r²SCAN+rVV10 run on NaAsSeS (space group Cc) finished: volume = 24.2 Å³ per atom
r2SCAN run on BaLa₂CoS₅ (space group I4/mcm) finished: volume = 24.1 Å³ per atom [measured: volume = 23.61 Å³/atom (diffraction)]
r²SCAN+rVV10 run on AlSb (space group Cm) finished: volume = 30.5 Å³ per atom [measured: AlSb (F-43m): volume = 28.86 Å³/atom (diffraction)]
r²SCAN+rVV10 run on Nd₂BiO₂ (space group I4/mmm) finished: volume = 22.1 Å³ per atom
r2SCAN run on AlOF (space group P-6m2) finished: volume = 10.3 Å³ per atom
r²SCAN+rVV10 run on MgGa₄ (space group P-3m1) finished: volume = 18.4 Å³ per atom
r2SCAN run on Co₃Be₁₃Al₂ (space group I-4m2) finished: volume = 8.5 Å³ per atom
r2SCAN run on LiAgIn₂Te₄ (space group I-42m) finished: volume = 33.5 Å³ per atom